NbBSe [R-3m] (-0.75% uniaxial strain parallel to [1-100]) was studied in HSE06+D3(BJ), where its theoretical band gap equals 0.00 eV.
ordered Cd0.5Zn0.5Te [R3m] was studied in B3PW91, where its theoretical band gap equals 1.92 eV.
Within GGA-PBEsol, ScGaCO [R-3m] (with the lattice vectors of ScAlCO) is found to have a theoretical band gap of 0.62 eV.
Within HSE, Ti3MoAl2C2 [P3m1] is found to have a theoretical band gap of 0.00 eV.
Zn2HfO4 [C2/m] (+1% equibiaxial strain in (010), other strain components zero) was studied in HSE, where its theoretical band gap equals 4.47 eV.
SrTa2O6 [P-31m] was studied in r2SCANh, where its theoretical band gap equals 5.76 eV. In the lab, SrTa2O6 (orthorhombic, Pnma) shows a band gap of 4.4 eV.
Within TASK, Ga3P2Sb [I-4m2] (+1.6% isotropic strain within the (001) plane) is found to have a theoretical band gap of 1.21 eV. In experiments on Ga3P2Sb (alloy, F-43m), the band gap is 1.65 eV (film).
TaAu [P4/nmm] was studied in HSE, where its theoretical band gap equals 0.00 eV.
ordered Cd0.25Hg0.25Zn0.5Te [P-42m] was studied in r2SCANh, where its theoretical band gap equals 1.31 eV.
Sr3BPO3 [P63/mmc] was studied in GW (G₀W₀@HSE06), where its theoretical band gap equals 3.70 eV.
ordered HgAs0.25P1.75 [P1] was studied in GW (G₀W₀@PBE), where its theoretical band gap equals 1.52 eV.
Within DD-RSH-CAM, LaLuY2O6 [Pm] (-0.5% uniaxial strain parallel to [100]) is found to have a theoretical band gap of 6.65 eV.
Within r²SCAN, K2Pb2Se3 [C2/m] is found to have a theoretical band gap of 1.46 eV.
Within HSE, MgZn5S2Se4 [Cm] is found to have a theoretical band gap of 2.73 eV.
AgPd [I41/amd] was studied in DFT-LDA, where its theoretical band gap equals 0.00 eV.
Within DFT-LDA, ordered GaP0.25As0.5Sb0.25 [Amm2] is found to have a theoretical band gap of 0.00 eV.
GeGaAsTe [P3m1] was studied in HSE06+D3(BJ), where its theoretical band gap equals 0.42 eV.
Within HSE, Ga4C3 [R-3m] (on the lattice of Al4C3) is found to have a theoretical band gap of 1.61 eV.
Al3PTe2 [I4/mmm] was studied in HSE (remark: doubtful: it relaxed to a cell whose proportions differ from the given one's by over 8%), where its theoretical band gap equals 0.00 eV.
CaMg3Bi2N6 [P1] was studied in r2SCANh+SOC, where its theoretical band gap equals 1.61 eV.
MgMoPd6 [P4/mmm] was studied in SG4, where its theoretical band gap equals 0.00 eV.
Within GW (G₀W₀@r2SCAN), ordered AlP0.8Sb0.2 [I-4m2] is found to have a theoretical band gap of 1.52 eV.
K2CaTe2 [Ibam] was studied in PBEsol+D3(BJ), where its theoretical band gap equals 2.14 eV.
Within HSE, ordered GaP0.4As0.4Sb0.2 [Imm2] is found to have a theoretical band gap of 1.22 eV.
Nb2PtS4Se2 [P3m1] was studied in MVS, where its theoretical band gap equals 0.00 eV.
ordered Si0.25Ge0.75 [Imm2] was studied in r²SCAN, where its theoretical band gap equals 0.32 eV.
Within HSE, ordered Ga2Si0.5Ge1.5O7 [R-3m] (with the lattice vectors of In4SiGe3O14) is found to have a theoretical band gap of 1.84 eV.
Within HSE, SrAgCuSi2 [F222] is found to have a theoretical band gap of 0.00 eV.
ordered ZrCuGe0.5Si0.5Sb [P-4m2] (with the lattice vectors of Zr2Cu2GeSiAs2) was studied in MN12-SX, where its theoretical band gap equals 0.00 eV.
NbIrSi [F-43m] (with the lattice vectors of NbIrGe) was studied in HSE, where its theoretical band gap equals 1.19 eV.
ordered Ge0.25Si0.75 [R-3] (-0.5% uniaxial strain parallel to [0001]) was studied in SG4, where its theoretical band gap equals 0.00 eV.
Within HSE, TiRuSi [I4mm] is found to have a theoretical band gap of 0.00 eV.